Task: estimate the HISS result for α-C3Mg2 (+2.25% shear, axes [001] and [010]).
Answer: theoretical band gap Eg 2.77 eV

Task: estimate the r2SCAN result for orthorhombic BCGaRh2Y [#42].
Answer: volume 14.5 Å3/atom

Task: estimate the HSE06 result for kesterite Ag2S4SnZn (P = 2 GPa).
Answer: lattice parameter along the a axis 5.781 Å, c 10.80 Å, ρ_calc 4.860 g cm⁻³, mean NN distance 2.392 Å, min. Sn–1NN distance 2.396 Å and maximum distance from Sn to its first-shell neighbors 2.396 Å
As measured, Ag2S4SnZn (pirquitasite, I-4) at ambient pressure has a density of 4.822 g/cm³ (calculated from X-ray cell, X-ray diffraction). As measured, Ag2S4SnZn (I-4) at ambient pressure has a = 5.813, c = 10.779 Å (295 K, joint neutron and X-ray powder Rietveld refinement).

Task: estimate the PBEsol+SOC result for monoclinic Au4MnTi [#12].
Answer: D(E) averaged from about 0.2 eV below to about 0.2 eV above EF 0.492 states/eV per atom, largest local magnetic moment (spin contribution) 3.946 μ_B and magnitude of the largest atomic orbital magnetic moment 0.031 μ_B

Task: estimate the r2SCAN result for orthorhombic Ni5Ti [#65] (under uniaxial strain of -1% in the [001] direction).
Answer: maximum distance from Ni to its first-shell neighbors 2.530 Å and mean ε_trans 0.388 %

Q: What does r2SCAN+D3(BJ) give for tetragonal AgAlS4Zn2 [#121]?
A: The formation energy per atom is -0.98 eV/atom.

Q: What does PET-OMat-S (machine-learned potential) give for monoclinic As4BGa2In [#8]?
A: The volume is 22.4 Å3/atom.

Q: What does rSCAN give for InGa3Sb4 [R3m] (remark: doubtful: it includes the strain energy of another functional's geometry)?
A: The formation energy per atom is -0.21 eV/atom.

Q: What does PBEsol give for orthorhombic BaCa2Ge2Sr [#31] (fixed BaSrCa2Sn2 cell) (remark: without LO-TO splitting)?
A: The highest Γ-point phonon frequency is 161 cm^-1.

Q: What does GFN1-xTB (tight binding) give for SnPbGe3Si3 [Pm] (+1.6% biaxial strain in the (001) plane) (remark: without LO-TO splitting)?
A: The highest Γ-point phonon frequency is 316 cm^-1.

Task: estimate the PBEsol result for beta-N4Si3 (remark: without LO-TO splitting).
Answer: highest Γ-point phonon frequency 1040 cm^-1
In the lab, N4Si3 (P63/m) shows a highest zone-centre phonon of 1045 cm⁻¹ (beta, ceramic, 300 K, micro-Raman).

Task: estimate the SCAN0 result for monoclinic AuCaO2 [#12] (fixed SrAuO2 cell).
Answer: theoretical lowest direct bandgap 3.617 eV

Q: What does MACE-MPA-0 (machine-learned potential) give for orthorhombic AlAs2Ga3Sb2 [#25] (remark: without LO-TO splitting)?
A: The highest Γ-point phonon frequency is 311 cm^-1.

Task: estimate the HSE06 result for cubic AuBa2Cu [#225].
Answer: D(E) averaged from about 0.2 eV below to about 0.2 eV above EF 0.887 states/eV per atom, G_VRH 12.67 GPa, Young's modulus (Voigt–Reuss–Hill average) 32.67 GPa, elastic stiffness constant C11 46.07 GPa, elastic stiffness constant C12 15.77 GPa and elastic stiffness constant C44 11.24 GPa

Task: estimate the r2SCAN result for hexagonal BCo [#187].
Answer: lowest optical-branch frequency at the BZ center (negative for an imaginary mode) 535.9 cm^-1

Q: What does HSE06 give for cubic AuInYZn [#216] (fixed ScAuZnIn cell)?
A: The theoretical band gap Eg is 0.00 eV.

Task: estimate the rev-vdW-DF2 result for AlTe [R-3m] (-0.75% biaxial strain in the (0001) plane).
Answer: volume 31.1 Å3/atom

Task: estimate the r2SCAN result for VGa [Cmcm] (+0.75% biaxial strain in the (001) plane).
Answer: lowest optical-branch frequency at the BZ center (negative for an imaginary mode) -38.81 cm^-1

Task: estimate the LDA result for AgBTe2 [I-42d].
Answer: frequency of the highest optical mode at Γ in the computed cell 526.2 cm^-1

Q: What does r2SCAN give for hexagonal PdSbSr [#187] (under uniaxial strain of +3% in the [1-100] direction)?
A: The volume is 27.4 Å3/atom.

Task: estimate the PBEsol result for rhombohedral As2Au3H3La3Sb [#146].
Answer: volume 18.8 Å3/atom

Q: What does r2SCAN give for rhombohedral BaI6K2Sn [#146] (under uniaxial strain of -1.6% in the [11-20] direction)?
A: The theoretical lowest direct bandgap is 3.247 eV.

Q: What does PBEsol give for SrGaAlTe4 [P4/nbm]?
A: The bulk elastic modulus is 28 GPa.

Q: What does r2SCAN+D3(BJ) give for Bi2Se2IBr [Pm] (remark: without LO-TO splitting)?
A: The highest Γ-point phonon frequency is 180 cm^-1.